When Co (Fm-3m) is calculated with PBE, the net spin moment is 1.6 μ_B/atom. As measured, it has a saturation moment per atom of 1.7 μB (close-packed cubic). When monoclinic NbTiSiGe (Pm) is calculated with SevenNet-0 (machine-learned potential), the G<sub>H</sub> is 48.11 GPa and the E<sub>Hill</sub> is 129.6 GPa. When monoclinic CuCrO<sub>2</sub> (C2/m) (-0.5% biaxial strain parallel to (001)) is calculated with HSE06, the net spin moment is 0.0 μ_B/atom. We ran r2SCAN on famatinite Cu3SbS4 (I-42m) (+1% biaxial strain in the (001) plane) and found that its lattice constant a is 5.426 Å, its c lattice constant is 10.60 Å, its mass per unit volume is 4.690 g/cm3, its mean nearest-neighbour (NN) spacing is 2.313 Å, its min. S–1NN distance is 2.292 Å and its largest S–ligand distance in the first coordination shell is 2.444 Å. Measurements on unstrained Cu3SbS4 (I-42m) find a = 5.387, c = 10.748 Å (powder, combined X-ray and neutron Rietveld refinement). Measurements on unstrained Cu3SbS4 (famatinite, I-42m) find a density of 4.52 g/cm³ (given as specific gravity). We ran PBEsol on monoclinic GeSi<sub>2</sub>O<sub>6</sub> (C2) and found that its electron effective mass is 0.54 m_e. When Lu2GaAlO6 (P-6m2) is calculated with LDA, the lattice constant a is 3.371 Å, the c lattice constant is 11.49 Å, the mass per unit volume is 7.965 g/cm3 and the mean nearest-neighbour (NN) spacing is 1.941 Å. When orthorhombic Co<sub>2</sub>PtPd (Pmmm) is calculated with PBE, the lattice constant a is 2.679 Å, the length of lattice vector b is 3.732 Å, the c lattice constant is 5.364 Å, the mass per unit volume is 12.99 g/cm3 and the mean nearest-neighbour (NN) spacing is 2.651 Å. When Al4TeSe2S (P3m1) (on the lattice of Ga4TeSe2S) is calculated with PBE0, the calculated minimum direct energy gap is 2.816 eV.